Simulation summary

At the HSE06@PBE level, the GaAlO3 (11-20) surface in R-3 (7.4-Å-thick slab) shows a theoretical minimum direct band gap of 3.890 eV. As measured, GaAlO3 (alloy, R-3c) has a band gap of 6.45 eV (film, XPS energy-loss onset).

At the PBEsol level, the (11-20) surface of AgAlO2 in P63/mmc (7.2 Å film) shows a theoretical minimum direct band gap of 1.493 eV.